First-principles data

## AlMoOs$_2$ (space group Fm$\bar{3}$m, No. 225)
PBEsol results
remark: without LO-TO splitting
highest optical phonon frequency at Γ: 333 cm^-1

## NbO$_6$Rb$_2$Ta (space group P4/mmm, No. 123), on the lattice of K2TaNbO6
PBEsol results
remark: without LO-TO splitting
highest optical phonon frequency at Γ: 808 cm^-1

## Cu2AuSn (space group F-43m)
PET-OMat-S (machine-learned potential) results
remark: without LO-TO splitting
highest optical phonon frequency at Γ: 141 cm^-1

## Zn2AsBr (space group R3m), +0.75% shear strain between [0001] and [1-100]
PET-OMat-S (machine-learned potential) results
remark: doubtful: it relaxed to a cell whose proportions differ from the given one's by over 8%; without LO-TO splitting
highest optical phonon frequency at Γ: 255 cm^-1

## In$_4$PSb$_3$ (space group Pmm2, No. 25)
PET-MAD-S 1.6 (machine-learned potential) results
remark: without LO-TO splitting
highest optical phonon frequency at Γ: 290 cm^-1

## InP (space group I4/mcm, No. 140)
PET-OMAD-S (machine-learned potential) results
remark: without LO-TO splitting
highest optical phonon frequency at Γ: 304 cm^-1
experiment: InP (zinc blende (B3), F-43m): highest zone-centre phonon 306.9 cm⁻¹ (confocal micro-Raman)

## NbO$_4$Y (space group Cmmm, No. 65)
PET-OMat-S (machine-learned potential) results
remark: without LO-TO splitting
highest optical phonon frequency at Γ: 757 cm^-1
experiment: NbO4Y (M fergusonite (monoclinic), C2/c): highest zone-centre phonon 815 cm⁻¹ (powder, Raman-active modes only, Raman spectroscopy)

## PbO, sheet
PBEsol results
remark: without LO-TO splitting
highest optical phonon frequency at Γ: 514 cm^-1

## diamond cubic Sn
SevenNet-l3i5 (machine-learned potential) results
remark: without LO-TO splitting
highest optical phonon frequency at Γ: 153 cm^-1
experiment: Sn (alpha-Sn, diamond structure, Fd-3m): highest zone-centre phonon 197 cm⁻¹ (film, Raman spectroscopy)

## hunchunite (Au$_2$Pb)
PBE results
remark: without LO-TO splitting
highest optical phonon frequency at Γ: 165 cm^-1

## AgAlSSe (space group R3m, No. 160), +1.5% biaxial strain in the (0001) plane
PET-OMAD-S+D3(BJ) (machine-learned potential) results
remark: without LO-TO splitting
highest optical phonon frequency at Γ: 521 cm^-1

## K10N3Br (space group P-6m2)
PET-OMAD-S (machine-learned potential) results
remark: without LO-TO splitting
highest optical phonon frequency at Γ: 269 cm^-1

## Cu$_6$IrRh (space group P$\bar{6}$m2, No. 187)
PET-OMAD-S (machine-learned potential) results
remark: without LO-TO splitting
highest optical phonon frequency at Γ: 264 cm^-1

## Al2GaAs3 (space group I-4m2)
PBEsol+D3 results
remark: without LO-TO splitting
highest optical phonon frequency at Γ: 391 cm^-1

## TeZn, -1.5% biaxial strain in the (001) plane, other dimensions held
PBE results
remark: without LO-TO splitting
highest optical phonon frequency at Γ: 182 cm^-1
experiment: unstrained TeZn (zinc blende, F-43m): highest zone-centre phonon 177 cm⁻¹ (single crystal, 300 K, off-resonance Raman)

## GeSi$_{14}$Sn (space group P$\bar{4}$2m, No. 111)
PET-MAD-S 1.6 (machine-learned potential) results
remark: without LO-TO splitting
highest optical phonon frequency at Γ: 491 cm^-1

## YPtBi (space group F-43m), +2% uniaxial strain along [111]
r2SCAN results
remark: without LO-TO splitting
highest optical phonon frequency at Γ: 161 cm^-1

## TiWC (space group P3m1)
SevenNet-0 (machine-learned potential) results
remark: without LO-TO splitting
highest optical phonon frequency at Γ: 630 cm^-1

## AlIn$_4$P$_5$ (space group R3m, No. 160)
GFN1-xTB (tight binding) results
remark: without LO-TO splitting
highest optical phonon frequency at Γ: 371 cm^-1

## AsBeLi (space group P4/nmm, No. 129), +2.25% biaxial strain in the (110) plane
PBE results
remark: without LO-TO splitting
highest optical phonon frequency at Γ: 547 cm^-1

## HfO$_4$Zr (space group C2/m, No. 12), on the lattice of HfTiO4
PBEsol results
remark: without LO-TO splitting
highest optical phonon frequency at Γ: 908 cm^-1

## Ru$_2$Si$_2$Y (space group I4/mmm, No. 139)
r2SCAN results
remark: without LO-TO splitting
highest optical phonon frequency at Γ: 402 cm^-1

## CuSe (space group P4/nmm, No. 129), +1.6% uniaxial strain along [110], other dimensions held
r2SCAN+rVV10 results
remark: without LO-TO splitting
highest optical phonon frequency at Γ: 234 cm^-1
experiment: unstrained CuSe (hexagonal CuSe, P63/mmc): highest zone-centre phonon 262 cm⁻¹ (powder, micro-Raman spectroscopy)

## GeSi$_3$Ti$_3$Zr (space group Pm, No. 6)
PET-OMat-S (machine-learned potential) results
remark: without LO-TO splitting
highest optical phonon frequency at Γ: 420 cm^-1